Calculated properties

| Crystal | Space group | System | Functional | Remark | Result | observed |
|---|---|---|---|---|---|---|
| Heusler LiAg2Sn | Fm-3m | Hf substituting for Sn, 1 in 8 | GGA-PBEsol | - | substitution energy E_sub 1.74 eV | - |
| bcc Sr | - | - | GGA-PBEsol | - | isotropic Poisson ratio (VRH) 0.267 | Sr (fcc, Fm-3m): Poisson's ratio 0.28 (polycrystal, derived from measured elastic moduli) |
| (1 1 0)-oriented NiCuSe2S2 surface | No. 10 | 5.8 Å film | GGA-PBEsol | - | computed band gap 0.00 eV | - |
| (1 0 0)-oriented AlB2N3 surface | No. 119 | 6.8 Å film | GGA-PBEsol | - | computed lowest direct band-gap energy E_dir 1.382 eV | - |
| (1 1 0)-oriented ordered Ta0.5Nb0.5Tc surface | No. 225 | 6.8 Å film | LDA (VWN) | doubtful: it includes the strain energy of another functional's geometry | specific surface energy 3.29 J/m² | - |
| Al2Ga6Te3Se3S2 | No. 6 | - | r2SCAN+D3(BJ) | - | D_calc 4.607 g/cc; mean distance to the closest neighbouring atom 2.453 Å; lattice parameter a 6.625 Å; cell parameter along the b axis 3.838 Å; lattice parameter c 16.39 Å; β angle of the conventional unit cell 90.91 degrees | - |
| Al8P3As5 | Cm | - | GGA-PBEsol | - | computed largest Eg near the Fermi energy 1.308 eV; computed energy separation between the highest filled and lowest empty states 1.308 eV | - |
| θ-Al2Cu | I4/mcm | Ni substituting for Cu, 1 in 8 | LDA | - | electronic DOS in a window of about ±0.4 eV centered on the Fermi energy 0.356 states/eV per atom | - |
| YNi | - | slab model of the (001) surface, about 11 Å thick, with Si for the outermost Ni | GGA-PBE | - | E_vac − EF 3.30 eV | - |
| Zr2AlN MAX phase | - | substitutional Ga impurity at the Al site (Ga(Al)), 1 in 8 | LDA | - | electronic DOS in a window of about ±0.4 eV centered on the Fermi energy 0.370 states/eV per atom | - |
| orthorhombic CsPbBr3 | Pnma | - | GGA-PBEsol | - | average volume per atom 36.7 Å^3/atom | volume 39.66 Å³/atom (293 K, diffraction) |
| P-AuBr | - | isolated sheet, 3 layers | MS2 | - | ionisation energy 5.26 eV | - |
| MgZn4O5 | C2/m | (100) surface, 13.0 Å film | GGA-PBEsol | - | computed band gap 0.00 eV | Mg0.2Zn0.8O (wurtzite, P63mc): band gap 3.58 eV (film, 300 K, UV-Vis transmittance and reflectance) |
| ScInAlN3 | P3m1 | neutral Sc vacancy, 24-atom cell | GGA-PBEsol | - | computed largest Eg near the Fermi energy 1.905 eV; computed energy separation between the highest filled and lowest empty states 0.000 eV | - |
| InBiF4 | No. 4 | - | GGA-PBE | - | average volume per atom 22.2 Å^3/atom | - |
| NaGeI3 | No. 11 | isolated sheet, 1 layer | MACE-MPA-0+D3(BJ) (machine-learned potential) | - | heat of formation -0.86 eV per atom | - |
| Sn2Ge2Te3S3 | P21 | - | rVV10 | - | mean nearest-neighbour distance of S 2.288 Å; mean nearest-neighbour distance of Te 2.644 Å | - |
| (0 1 0)-oriented TaNbO5 surface | No. 11 | 5.7 Å film | GGA-PBE | - | electron affinity (EA) 3.82 eV | - |
| ordered Ga0.75Al0.25As | No. 115 | substitutional Si impurity at the Ga site (Si(Ga)) (site 1 of 2), under +1% of biaxial strain in the (001) plane, 1 in 12 | GGA-PBEsol | doubtful | substitution energy E_sub 1.21 eV | - |
| ordered In0.8Al0.2P | No. 160 | - | GGA-PBE | - | harmonic mean of the directional hole effective masses 0.160 m₀ | - |
| WMoSe3Te | C2/m | sheet, 1 layer | rev-vdW-DF2 | doubtful | electron affinity (EA) 4.19 eV | - |
| Al2Ga2PAs2Sb | P2 | - | GGA-PBE | - | average volume per atom 24.4 Å^3/atom | - |
| Na2NbSbO6 | No. 146 | - | revPBE | doubtful: it includes the strain energy of another functional's geometry | heat of formation -1.88 eV per atom | - |
| 2H-ScCuO2 | No. 194 | - | optB86b-vdW | - | computed lowest direct band-gap energy E_dir 2.405 eV | ScCuO2 (3-layer polytype, R-3m): optical gap 3.88 eV (powder, UV-vis absorption spectra) |